Computed values

According to PET-OMAD-S (machine-learned potential), orthorhombic Ga5Al3AsSb7 (space group No. 25) has an average volume per atom of 28 A^3/atom.

According to r²SCAN, orthorhombic zinc indium tin antimonide ZnIn2SnSb4 (space group No. 25) has an average volume per atom of 34 A^3/atom.

According to PET-OMat-S (machine-learned potential), monoclinic Mg-Zn-Hf-Co compound Mg3ZnHf4Co6 (space group No. 6) has an average volume per atom of 16 A^3/atom.

According to PET-OMAD-S (machine-learned potential), ScAuPd (space group P4/mmm) has an average volume per atom of 17 A^3/atom.

According to MACE-MPA-0 (machine-learned potential), rhombohedral lithium scandium bismuth oxide LiSc2BiO6 (space group No. 146) (R3 site ordering, fraction of unlike pairs = 12%) has an average volume per atom of 13 A^3/atom.

According to BEEF-vdW, monoclinic tantalum hafnium chromium nitride Ta2Hf3CrN6 (space group No. 12) has an average volume per atom of 11 A^3/atom.

At the HSE06 level, Zr2CoNiSi2 (space group C2/m) (+0.75% uniaxial strain along [100]) shows an average volume per atom of 15 A^3/atom.

At the HSE06+D3(BJ) level, orthorhombic NbMoWReSe8 (space group No. 25) shows an average volume per atom of 19 A^3/atom.

At the GFN1-xTB (tight binding) level, monoclinic WSeS (space group No. 12) (C2/m site ordering, fraction of unlike pairs = 65%) (remark: doubtful: it relaxed to a cell whose proportions differ from the given one's by over 8%) shows an average volume per atom of 18 A^3/atom.

According to PET-OMat-S (machine-learned potential), rhombohedral Sc-Ag-Cu-Al compound Sc4Ag2CuAl (space group No. 166) has an average volume per atom of 19 A^3/atom.

At the PBEsol level, rhombohedral KClF6 (space group No. 166) (-0.8% (11-20) biaxial strain) shows an average volume per atom of 15 A^3/atom.

According to PBEsol, tetragonal GdSbO4 (space group No. 88) has an average volume per atom of 13 A^3/atom.

At the MS1 level, tetragonal hafnium nickel sulfide HfNi4S4 (space group No. 121) shows an average volume per atom of 16 A^3/atom.

As measured, unstrained TaPt3 (Pmmn) has a volume of 15.39 Å³/atom (diffraction). According to EAM (force field), cubic Ta-Pt compound TaPt3 (space group No. 221) (-1% (110) biaxial strain) has an average volume per atom of 16 A^3/atom.

At the SevenNet-l3i5 (machine-learned potential) level, trigonal lithium ytterbium silver antimonide LiYbAg2Sb2 (space group No. 164) (-3% (0001) biaxial strain) shows an average volume per atom of 22 A^3/atom.

According to PET-OMat-S (machine-learned potential), orthorhombic strontium palladium iron arsenide SrPdFeAs2 (space group No. 22) has an average volume per atom of 20 A^3/atom.

According to LDA, tetragonal Fe-Al-Sn compound FeAlSn (space group No. 107) has an average volume per atom of 15 A^3/atom.

At the rVV10 level, monoclinic TaCl3Br (space group No. 12) shows an average volume per atom of 26 A^3/atom.

According to PBEsol, tetragonal lithium cadmium indium selenide LiCd2InSe4 (space group No. 121) (-1.5% (001) biaxial strain) has an average volume per atom of 27 A^3/atom.

According to PET-OMat-S (machine-learned potential), rhombohedral Sr2La2CoW2O12 (space group No. 166) has an average volume per atom of 13 A^3/atom.

At the PET-OMAD-S (machine-learned potential) level, tetragonal W-Ru compound WRu (space group No. 129) shows an average volume per atom of 15 A^3/atom.

According to GFN1-xTB (tight binding), orthorhombic lead tin selenide Pb5Sn2Se7 (space group No. 71) has an average volume per atom of 25 A^3/atom.

At the EAM (force field) level, triclinic Fe-Co-Pd compound FeCo3Pd (space group No. 2) shows an average volume per atom of 12 A^3/atom.

According to r²SCAN, trigonal Hf-Pd-Ni-Al compound Hf2PdNi3Al2 (space group No. 156) has an average volume per atom of 15 A^3/atom.

In the lab, C2H2N6O4 (P21/c) at ambient pressure shows a volume of 11.47 Å³/atom (293 K, diffraction). At the r2SCAN+rVV10 level, monoclinic C2H2N6O4 (space group No. 14) (at p = 2 GPa) shows an average volume per atom of 10 A^3/atom.

At the PBEsol level, orthorhombic Zr-Pt-Pd compound Zr2Pt3Pd3 (space group No. 47) shows an average volume per atom of 16 A^3/atom.

According to r²SCAN, orthorhombic Ba2SrY3Ag3Sn3 (space group No. 44) (+1% (100) biaxial strain) has an average volume per atom of 30 A^3/atom.

In the lab, unstrained VPt (P4/mmm) shows a volume of 14.08 Å³/atom (diffraction). According to r²SCAN, B19 VPt (space group Pmma) (+2.4% uniaxial strain along [100]) has an average volume per atom of 14 A^3/atom.

At the r2SCAN+rVV10 level, Co3Mn (space group P-6m2) (remark: doubtful) shows an average volume per atom of 11 A^3/atom.

According to r²SCAN, hexagonal scandium cobalt gallium germanide Sc3CoGa3Ge2 (space group No. 189) (+0.75% axial strain in the [1-100] direction) has an average volume per atom of 17 A^3/atom.

According to PBEsol, hexagonal hafnium nickel germanide HfNi6Ge6 (space group No. 191) has an average volume per atom of 13 A^3/atom.

According to r²SCAN, Y4C3 (space group I-43d) has an average volume per atom of 17 A^3/atom.